First-principles data

Formula  Space group  Case  experimental value  Method  Remark  Highest optical phonon frequency at Γ [1/cm]
PtCoGeSi  Pmc21  -  -  MACE-MPA-0 (machine-learned potential)  without LO-TO splitting  362
B1 VC  -  -  -  DFT-PBE  without LO-TO splitting  541
ordered Hg0.5Zn0.5Te  P3m1, #156  -  -  MACE-MPA-0 (machine-learned potential)  without LO-TO splitting  155
BaSrZrSnO6  Pmmm  -  -  SevenNet-0 (machine-learned potential)  without LO-TO splitting  742
Cs2CaV4O12  P4/mmm  -  -  SevenNet-0 (machine-learned potential)  without LO-TO splitting  972
Sn3HfO8  Cmmm, #65  -  -  SevenNet-0 (machine-learned potential)  without LO-TO splitting  715
In3Ga3As5Sb  Cm, #8  -  -  GFN1-xTB (tight binding)  without LO-TO splitting  256
CdTi2SnO6  R3, #146  -  -  SevenNet-0 (machine-learned potential)  without LO-TO splitting  634
Pb2Ge  Fm-3m, #225  -  -  DFT (LDA)  without LO-TO splitting  112
cubic BaZrO3  -  under uniaxial strain of +2.4% in the [111] direction, other dimensions fixed  unstrained BaZrO3 (cubic perovskite, Pm-3m): highest zone-centre phonon = 520 cm⁻¹ (ceramic, IR spectroscopy)  rigid-ion Morse (force field)  without LO-TO splitting  777
AgAlTe2  P-3m1, #164  +3% biaxial strain in (0001), no Poisson relaxation  -  PET-OMat-S (machine-learned potential)  without LO-TO splitting  248
Tl  P6_3/mmc, #194  (0001) in-plane biaxial strain of -1%  -  DFT (r2SCAN)  doubtful: the k-mesh, or the interpolation on it, may be too coarse; without LO-TO splitting  85
δ-TaN  Fm-3m  -  -  LAK  without LO-TO splitting  375
ReSeTe  -  two-dimensional (2D) nanosheet  -  DFT (r2SCAN)  without LO-TO splitting  258
ordered AlAs0.5Sb0.5  R3m, #160  -  -  DFT (r2SCAN)  without LO-TO splitting  361
PbZnS2  P-6m2, #187  -  -  rVV10  without LO-TO splitting  325